Computed values

Formula & Space group & Case & Method & Volume per atom [Å³/atom] & observed \\
\hline
LiCuB$_{2}$C$_{2}$ & Imm2 & under uniaxial strain of +1.6% in the [001] direction & PET-OMAD-S (machine-learned potential) & 8.1 & - \\
LaBiAl$_{2}$O$_{6}$ & P4$_{2}$/mcm & - & DFT-r2SCAN & 10.8 & - \\
YGaInN3 & P3m1 & - & PBE+rVV10L & 12.4 & - \\
MgZn$_{4}$S$_{3}$Se$_{2}$ & R3m & under biaxial strain of -0.8% in the (0001) plane & vdW-DF-cx & 21.8 & - \\
YScAl$_{2}$N$_{4}$ & C2 & - & PW91 & 11.1 & - \\
LaOH & Fddd & under 12 GPa pressure & PET-MAD-S 1.6 (machine-learned potential) & 15.4 & - \\
LiZr$_{2}$S$_{4}$ & C2/m & under biaxial strain of -3.6% in the (100) plane & DFT-PBE & 19.6 & - \\
TiSi & Cmmm & under 5 GPa pressure & DFT-PBEsol & 13.6 & - \\
Sc3GaO6 & R3 & - & DFT (LDA) & 10.8 & - \\
ordered W$_{0.5}$Mo$_{0.5}$S$_{2}$ & P$\bar{6}$m2 & under uniaxial strain of +2% in the [1$\bar{1}$00] direction & PBE+D3(BJ) & 17.6 & - \\
Mg$_{3}$Au & P6$_{3}$/mmc & - & DFT-PBEsol & 19.9 & volume 19.72 Å³/atom (diffraction) \\
CdZnSiO$_{4}$ & Imma & - & SevenNet-0 (machine-learned potential) & 11.4 & - \\